Simulation summary

We ran PET-OMat-S (machine-learned potential) on Cs2SnF2I4 in I4/mmm, No. 139 and found that its volume per atom is 44 Å³/atom.
We ran MACE-MPA-0 (machine-learned potential) on CuHgInTe3 in Cm, No. 8 and found that its volume per atom is 33 Å³/atom.
We ran PBEsol on CsBe4As3 in P4/mmm, No. 123 (+1.5% uniaxial strain along [001]) and found that its volume per atom is 19 Å³/atom.
We ran r²SCAN on Ag5Sn in R32, No. 155 and found that its volume per atom is 18 Å³/atom.
When ferrocene (C10H10Fe) in P21/c, No. 14 is calculated with r²SCAN+D3(BJ), the volume per atom is 9 Å³/atom.
When V4W3 in R-3m, No. 166 is calculated with r²SCAN, the volume per atom is 14 Å³/atom.
We ran rev-vdW-DF2 on FeTe3 in P21/m, No. 11 and found that its volume per atom is 25 Å³/atom.
When PbAgAsS4 in I-4, No. 82 is calculated with r²SCAN (remark: doubtful: two programs disagree under PBEsol), the volume per atom is 29 Å³/atom.
We ran PBEsol on Sr4Cr3O10 in I4/mmm (+0.8% biaxial strain in the (001) plane) (remark: not the ground state) and found that its volume per atom is 12 Å³/atom.
We ran PBEsol on Cd2Zn4S5Te in P3 and found that its volume per atom is 22 Å³/atom.
When α-Li3Sb (+1.2% biaxial strain in the (0001) plane) is calculated with optB88-vdW, the volume per atom is 20 Å³/atom. Experiment gives unstrained Li3Sb (P63/mmc) a volume of 19.88 Å³/atom (diffraction).
We ran LDA on AuInS2 in P42/m, No. 84 (remark: doubtful: it relaxed to a cell whose proportions differ from the given one's by over 8%) and found that its volume per atom is 26 Å³/atom.
We ran vdW-DF-C09 on Ni4In3Sn2Sb in P3m1, No. 156 and found that its volume per atom is 19 Å³/atom.
When BaSrPt2Ge6 in Amm2, No. 38 is calculated with PET-OMAD-S (machine-learned potential), the volume per atom is 21 Å³/atom.
We ran MS-PBEl on HgSiSe in P3m1 (at 2 GPa) and found that its volume per atom is 22 Å³/atom.
We ran PBEsol on TiRh5Ni2 in I4/mmm, No. 139 and found that its volume per atom is 13 Å³/atom.